Simulation summary

Y5Sc3O4 (space group C2) / MACE-MPA-0 (machine-learned potential) / transverse speed of sound in a polycrystal 3.008 km/s / elastic Debye temperature 378.3 K
chalcopyrite CuGaSe2 (space group I-42d), -0.5% biaxial strain in the (100) plane / DFT-HSE06 / lattice constant c 11.05 Å / density 5.477 g/cm³ / mean distance to the nearest neighbour 2.427 Å / shortest distance from Ga to its first shell of neighbours 2.425 Å / longest distance from Ga to its first shell of neighbours 2.426 Å / strain normal to the (100) plane 0.562 % [expt.: unstrained CuGaSe2 (chalcopyrite, I-42d): a = 5.613, c = 11.022 Å (powder XRD), density = 5.56 g/cm³]
thiogallate-type CdAl2Se4 / PET-OMat-S (machine-learned potential) (remark: without LO-TO splitting) / top optical phonon 356 cm⁻¹
Sc4TiC4 (space group I4/m) / MS2 / density of states within about 0.2 eV of the Fermi level 0.651 states/eV per atom
Ag2InBS4 (space group I-4, tetragonal), biaxially strained by +3% in the (001) plane / r2SCAN+D3(BJ) / lowest optical phonon at the zone centre (negative if imaginary) 23.22 cm⁻¹ / mean electronic relative permittivity 6.797 / long-wavelength refractive index (mean over directions) 2.607
Cd2ZnSe2Te (space group Imm2) / GW (G₀W₀@PBEsol) / calculated band gap 1.08 eV
MoNi3 (space group Pm-3n, cubic) / DFT-r2SCAN / energy of formation 0.00 eV per atom
Sn7C (space group Pm, monoclinic), under +5.4% shear between [001] and [010] / SevenNet-l3i5 (machine-learned potential) / lowest optical phonon at the zone centre (negative if imaginary) 29.58 cm⁻¹